Calculated properties

DFT-LDA predicts that C54 TiGe2(100) (film thickness 3.7 Å) has a work function of 4.27 eV.

GGA-PBE gives the neutral Ga vacancy in a sheet of indium gallium sulfide (InGaS2) (simulation box of 36 atoms) (remark: doubtful) a work function of 6.04 eV.

WC predicts that tetragonal GeAs(100) (film thickness 13.1 Å) has a work function of 4.85 eV.

GGA-PBEsol predicts that cubic ReSTe(001) [F-43m] (film thickness 10.0 Å) has a work function of 4.67 eV.

GGA-PBE gives the (110) surface plane of cubic V2WTi intermetallic [Fm-3m] (film thickness 4.3 Å) a work function of 4.41 eV.

PW91 gives the (001) surface of wilkmanite (Ni3Se4) [C2/m] (5.3 Å film) a work function of 5.24 eV.

GGA-PBEsol gives the (001) surface of CaBi2 [Cmcm] (9.1 Å film) a work function of 3.61 eV.

PBE+D3(BJ) predicts that an ultrathin sheet of monoclinic NbSnS2Se2 [P2/m] (1 layer thick) has a work function of 5.50 eV.

PBE+rVV10L predicts that an ultrathin sheet of hexagonal NbSeTe [P6_3mc] (layer count 5) (remark: doubtful) has a work function of 5.05 eV.

GGA-PBEsol predicts that monoclinic Ni2GeSi(010) [P2_1/m] (film thickness 6.8 Å) has a work function of 4.77 eV.

PW91 predicts that the (110) surface of FeAl [Pm-3m] (8.0 Å film) has a work function of 4.53 eV.

r2SCAN+D3(BJ) gives the (100) surface of D023 ZrAl3 [I4/mmm] (10.0 Å film) a work function of 4.32 eV. In the lab, ZrAl3 (phase not stated) shows a work function of 3.31 eV (1400 K, approximate).

GGA-PBEsol gives a slab cut parallel to the (001) plane of scandium selenide (ScSe) (thickness t ≈ 8 Å) a work function of 3.04 eV.

rSCAN gives the (010) surface plane of orthorhombic W5Mo intermetallic [Cmmm] (film thickness 4.5 Å) a work function of 4.71 eV.

DFT-LDA predicts that the (001) surface of ZrPtSi [Pnma] (3.8 Å film) has a work function of 3.53 eV.

GGA-PBE gives rock salt NbC(001) [Fm-3m] (film thickness 11.2 Å) a work function of 3.69 eV. Experiment gives NbC (Fm-3m) a work function of 4.02 eV (298 K).

r2SCAN meta-GGA gives the (110) surface plane of tetragonal MnFePdNi intermetallic [P4mm] (film thickness 3.8 Å) a work function of 4.47 eV.

GGA-PBEsol gives Zr substituting for Hf in a sheet of HfTiSe4 (1 in 6) a work function of 5.29 eV.

GGA-PBE gives the (100) surface of WTiO4 [Cmmm] (10.0 Å film) a work function of 4.69 eV.

revPBE predicts that the (001) surface plane of orthorhombic Au3Bi intermetallic [Pmmn] (film thickness 12.3 Å) has a work function of 3.97 eV.

GGA-PBE predicts that a slab cut parallel to the (311) plane of Rh (thickness t ≈ 11 Å) has a work function of 4.86 eV.

GGA-PBEsol predicts that bcc Fe(001) [Im-3m] (film thickness 9.8 Å) has a work function of 4.03 eV. As measured, the (001) surface of Fe (Im-3m) has a work function of 4.67 eV ((001) face).

GGA-PBEsol predicts that orthorhombic Co2Si(001) (film thickness 13.9 Å) has a work function of 4.74 eV.

GGA-PBEsol predicts that the (10-11) surface plane of trigonal PtNi2 intermetallic [P-3m1] (film thickness 8.5 Å) has a work function of 5.16 eV.

GGA-PBE gives the (010) surface plane of frohbergite (FeTe2) (film thickness 18.8 Å) (remark: doubtful) a work function of 4.73 eV.

GGA-PBE gives hexagonal-diamond Ge(0001) (13.4 Å slab, dangling bonds saturated with H) a work function of 4.31 eV.

PBE+rVV10L predicts that hcp Ru(10-10) (film thickness 11.7 Å) has a work function of 4.91 eV. Experimentally, it has a work function of 4.6 eV (single crystal, (10-10) face, recommended from several methods).

r2SCAN+rVV10 predicts that the (010) surface plane of orthorhombic manganese ruthenium phosphide (MnRuP2) [Pmc2_1] (film thickness 12.2 Å) (remark: doubtful) has a work function of 4.24 eV.

GGA-PBE gives the (0001) surface plane of trigonal Fe2Ni intermetallic [P-3m1] (film thickness 9.8 Å) a work function of 4.02 eV.

r2SCAN meta-GGA predicts that the (001) surface plane of monoclinic Fe4Co intermetallic [C2/m] (film thickness 10.3 Å) (remark: doubtful) has a work function of 4.69 eV.

GGA-PBEsol predicts that a slab cut parallel to the (10-10) plane of Pt2Al3 intermetallic (ca. 11 Å thick, outermost aluminum exchanged for silicon) has a work function of 4.92 eV.

GGA-PBE gives the (010) surface plane of monoclinic zirconium titanium nitride (ZrTi3N4) [C2/m] (film thickness 7.6 Å) a work function of 2.89 eV.